DFT results

rev-vdW-DF2 run on hcp Co finished: isotropic shear modulus = 113 GPa, isotropic Young's modulus = 290 GPa, isotropic Poisson's ratio = 0.289, elastic constant C11 = 387 GPa, elastic constant C12 = 180 GPa, elastic constant C13 = 124 GPa [measured: shear modulus = 76.532 GPa, Young's modulus = 206.84 GPa (in tension), Poisson's ratio = 0.32 (single crystal, Voigt-Reuss average of measured single-crystal constants), C11 = 307 GPa (hexagonal, single crystal, 298 K, adiabatic), C12 = 165 GPa (single crystal, 300 K), C13 = 103 GPa (hcp)]
DFT (LDA) run on L10 IrNb finished: isotropic shear modulus = 121 GPa, isotropic Young's modulus = 319 GPa, isotropic Poisson's ratio = 0.321, elastic constant C11 = 493 GPa, elastic constant C12 = 154 GPa, elastic constant C13 = 222 GPa [measured: Young's modulus = 268 GPa (L1_0)]
r2SCAN+rVV10 run on In5CoCe [P4/mmm] finished: isotropic shear modulus = 43.4 GPa, isotropic Young's modulus = 108 GPa, isotropic Poisson's ratio = 0.243, elastic constant C11 = 127 GPa, elastic constant C12 = 29.3 GPa, elastic constant C13 = 45.7 GPa
DFT-PBEsol run on NaBrO3 [P213] finished: isotropic shear modulus = 17.7 GPa, isotropic Young's modulus = 44.2 GPa, isotropic Poisson's ratio = 0.247, elastic constant C11 = 55.9 GPa, elastic constant C12 = 15.7 GPa, elastic constant C13 = 15.7 GPa [measured: shear modulus = 16.69 GPa (cubic, single crystal, 300 K, Hill average of single-crystal constants, adiabatic, ultrasonic pulse), Poisson's ratio = 0.263 (cubic, single crystal, 300 K, Hill average of single-crystal constants, adiabatic, ultrasonic pulse), C11 = 63.5 GPa (77 K, ultrasonic pulse superposition), C12 = 19.1 GPa (cubic, single crystal, 298 K)]